According to DFT-PBEsol, In3Al2PAs4 in R3m has a volume of 25.5 Å³/atom.

At the PET-OMAD-S (machine-learned potential) level, As3Ga5In2N4 in Cm shows a volume of 16.6 Å³/atom.

Experiment gives CTa (Fm-3m) a volume of 11.04 Å³/atom (diffraction). At the DFT-r2SCAN level, B1 CTa shows a volume of 11.1 Å³/atom.

At the r²SCAN+rVV10 level, PtS2Se2Sn in C2/m shows a volume of 23.3 Å³/atom.

At the MS-PBEl level, CrMo3TiZr in R3m shows a volume of 16.7 Å³/atom.

According to DFT-r2SCAN, CaLaRu2Sn2 in P4mm has a volume of 24.5 Å³/atom.

At the r²SCAN+rVV10 level, NiPdReSe6 in P312 shows a volume of 19.7 Å³/atom.

At the WC level, AlGaLa in P-6m2 shows a volume of 24.0 Å³/atom.